Calculated properties

formula  symmetry  method  computed minimum vertical band gap [eV]  experimental value
cubic O3SrTi  Pm-3m  RPBE  2.256  smallest direct gap = 3.75 eV (perovskite, ellipsometry)